Calculations on ZrVF6 in P63/mmc with r²SCAN+U yield a V/N of 17 Å³ per atom. When ZrVF6 (Fm-3m) is measured, the volume is 16.74 Å³/atom (diffraction).
Calculations on LaNi2Sb2 in I4/mmm, #139 with r2SCAN meta-GGA yield a mass density of 8.05 g cm⁻³, a decomposition energy ΔE_d (compound minus competing phases) of 45 meV per atom, an E_coh of 4.36 eV per atom and a density of states at the Fermi energy of 0.40 per eV per atom.
Calculations on AgCrTiSe4 in Ima2, #46 with r2SCAN meta-GGA yield a ΔH_f of -0.9 eV per atom.
With DFT (PBE), we obtain for Ca5Ir3O12 in P-62m, #189 a largest atomic magnetic moment of 0.50 μ_B, a net magnetization of 0.00 T, an absolute DOS spin polarization at E_F of 0.0 % and an energy of the lowest non-ferromagnetic order relative to the ferromagnetic state of -26 meV per magnetic atom.
With r2SCAN meta-GGA, we obtain for Li2CuS2 in P-4m2, #115 a magnetic moment of 0.0 μB/atom.
With r2SCAN meta-GGA, we obtain for NaMgRu2P2 in P4mm a V/N of 16 Å³ per atom.
Calculations on Mg5N2S2 in P-3m1, #164 with r2SCAN meta-GGA yield a ΔH_f of -1.1 eV per atom.
With r2SCAN meta-GGA, we obtain for Ti2VRh3As3 in Imm2, #44 a ΔH_f of -0.8 eV per atom.
With r2SCAN meta-GGA, we obtain for Mn2Pt8Si3 in I4/mmm, #139 a mass density of 14.71 g cm⁻³, a decomposition energy ΔE_d (compound minus competing phases) of 13 meV per atom, an E_coh of 5.82 eV per atom and a density of states at the Fermi energy of 0.23 per eV per atom.
With HSEsol, we obtain for Sr3Ga2As4 in C2/c, #15 a theoretical band-gap energy of 1.3 eV.
With DFT (PBE), we obtain for sodium cyanate in Fdd2, #43 a B_0 of 20 GPa.
With r²SCAN+U, we obtain for KNaMg2F6 in Fm-3m, #225 a magnetic moment of 0.0 μB/atom.
With r²SCAN+rVV10, we obtain for cesium dicyanamide in P1, #1 a mass density of 3.18 g cm⁻³ and an E_coh of 5.35 eV per atom.
With r²SCAN+rVV10, we obtain for chromium arsenate in I4_1md, #109 (element: Li) an average Li binding energy at interstitial sites of 2.05 eV per atom, an average open-circuit voltage (OCV) for Li insertion of 2.05 V, a volumetric swelling on lithium uptake of 48.4 %, an inserted Li per f.u. of 2 and an energy above competing phases after full Li insertion of 246 meV per atom.
Calculations on SCl2 in P21 with r²SCAN+D4 yield a mass density of 1.99 g cm⁻³ and a decomposition energy ΔE_d (compound minus competing phases) of 77 meV per atom.
With r²SCAN+rVV10, we obtain for Cs2RbScBr6 in Fm-3m, #225 a magnetic moment of 0.0 μB/atom.